BiF₃ in #40 / DFT (r2SCAN) / volume: 14.0 A^3/atom; vs measured: BiF3 (Fm-3m): volume 12.10 Å³/atom (295 K, diffraction)
CoGeAsO6 in P42nm, no spin / DFT (PBE) / volume: 9.4 A^3/atom
HfFeGe in Pnma / DFT (r2SCAN) / volume: 15.7 A^3/atom
LiReNF₅ in #2 / DFT (r2SCAN) / volume: 14.0 A^3/atom